Compound	Symmetry	Case	lab value	Functional	Result
intermetallic Fe5Ir4 (3 0 1) surface	I4/mmm	-	-	RPBE	RPBE-calculated hydrogen adsorption energy ΔE_H* -0.50 eV; RPBE-calculated sulfur adsorption energy ΔE_S* -1.74 eV; DFT-RPBE ΔΔE_ads(H − S) 1.23 eV
Cd4OS3	Pmn21	-	-	DFT-r2SCAN	V/N 22.7 Å³ per atom
niobium oxide NbO	Pm-3m	no spin	NbO (Pm-3m): formation enthalpy = -419.7 kJ/mol (298 K)	DFT-r2SCAN	E_f -2.22 eV atom⁻¹
Zr7Pt10	Cmce	interstitial C	-	DFT-r2SCAN	C binding energy (one added atom) -1.35 eV; volume occupied by a single inserted C atom 6.4 Å3; change in total magnetic moment of the cell on adding one C atom 0.00 μ_B
pyroxene-type GaBiO3	-	-	-	G0W0@r²SCAN (with r²SCAN's spin-orbit coupling added)	calculated spin-orbit-corrected G0W0 minimum direct gap 3.41 eV; calculated minimum direct gap minus fundamental gap from G0W0 with spin-orbit coupling 0.08 eV
Hf2Cr2C3	C2/m	(201) surface	-	r²SCAN+rVV10	E_vac − EF 4.07 eV
scandium zirconium nitride ScZr7N8	C2/m	-	-	r²SCAN+rVV10	density 6.94 g cm⁻³; E_hull (compound itself excluded from the hull) 11 meV per atom; cohesive energy 7.34 eV atom⁻¹; DOS at the Fermi level 0.29 per eV per atom
calcium tin oxide Ca5Sn3O	I4/mcm	(1 0 0) facet	-	DFT-r2SCAN	surface energy 0.64 J/m2
Ni2B	I4/mcm	(101) surface, no spin	-	DFT-PBEsol	E_vac − EF 4.99 eV
SnBe2SiAs4	I-4	As-on-Sn antisite (As(Sn))	-	the study of a defect (r²SCAN, against HSE06's band edges)	formation energy of the defect with the Fermi level at mid-gap, under growth conditions that favour it 0.76 eV; E_form (lowest-energy defect site, midgap EF, growth conditions favouring the defect) 0.76 eV
Pd5InSe2	I4/mmm	-	-	DFT-r2SCAN	compression modulus 40 GPa
chalcopyrite InAgTe2 (1 1 0) surface	-	-	-	DFT-r2SCAN	surface energy 0.28 J/m2
calcium magnesium oxide Ca2MgO3	P-3m1	-	-	DFT-HSE06	calculated VBM–CBM gap 5.72 eV
Nb5In	C2/m	(21-1) surface	-	DFT-r2SCAN	surface energy 2.07 J/m2
Co2SbTe	P-6m2	(20-21) surface, another cut	-	r²SCAN+rVV10	surface energy 1.12 J/m2
intermetallic Cu14ZnIn (1 0 2) surface	P4/mmm	-	-	DFT-r2SCAN	surface energy 1.50 J/m2
LuTa3O9	P21	-	-	DFT-r2SCAN	magnetic moment 0.00 Bohr magnetons per atom
orthorhombic InLiSe2	-	-	band gap = 2.86 eV	DFT-HSE06	calculated VBM–CBM gap 2.66 eV
gallium titanium oxide Ga2Ti2O7	P21/c	-	-	DFT-r2SCAN	shear modulus of elasticity 30 GPa; Young's modulus of elasticity 80 GPa
intermetallic V5Mn6Ga	Immm	-	-	DFT-r2SCAN	calculated VBM–CBM gap 0.00 eV
strontium zinc arsenide Sr2Zn2As3	C2/m	-	-	r²SCAN+rVV10	density 5.33 g cm⁻³; E_hull (compound itself excluded from the hull) -2 meV per atom; cohesive energy 3.30 eV atom⁻¹
calcite-type InBO3	-	-	volume = 10.36 Å³/atom (296 K, diffraction)	r²SCANh	V/N 10.4 Å³ per atom
Ta2V3Os	R-3m	(20-25) surface	-	DFT-r2SCAN	E_vac − EF 4.01 eV
calcium silver tantalum oxide Ca2AgTaO6	P21/m	Zr dopant on a Ta site (Zr(Ta))	-	r²SCAN, against HSE06's band edges	donor energy level below the bottom of the conduction band 0.91 eV; energy of the defect's acceptor level (E_VBM = 0) 1.00 eV; depth ΔE of the deepest defect level from the closer of Ec and Ev 0.76 eV
Th2Sb3Se	P4mm	-	-	r²SCAN+rVV10	magnetic moment 0.00 Bohr magnetons per atom
lanthanum gallium oxide La3GaO6	Cmc21	-	-	DFT-r2SCAN	hole polaron level above the VBM 1.92 eV; self-trapping energy of the hole polaron 0.64 eV
hafnium niobium antimonide HfNb4Sb4	I4/m	-	-	DFT-PBEsol	calculated VBM–CBM gap 0.00 eV
SrCd2P2	P-3m1	-	-	HSE06 with spin-orbit coupling where it matters, at 300 K	HSE06 hole DOS mass 0.52 m0
calcium copper tin phosphide Ca3Cu2Sn2P4	P-3m1	-	-	r²SCAN+rVV10	E_f -0.81 eV atom⁻¹
sodium tantalum oxide NaTaO3	Cmcm	-	NaTaO3 (orthorhombic perovskite, Pnma): formation enthalpy = -1378 kJ/mol (powder, 298 K, oxide melt solution calorimetry with thermochemical cycle)	r²SCAN+rVV10	E_f -2.93 eV atom⁻¹
barium titanium sulfide Ba2TiS4	Pnma	-	-	DFT-r2SCAN	E_f -2.13 eV atom⁻¹
Cs2GeSe3	C2/m	-	Cs2GeSe3 (monoclinic): density = 4.248 g/cm³ (calculated from X-ray cell)	DFT-r2SCAN	density 4.11 g cm⁻³; E_hull (compound itself excluded from the hull) -32 meV per atom; cohesive energy 3.21 eV atom⁻¹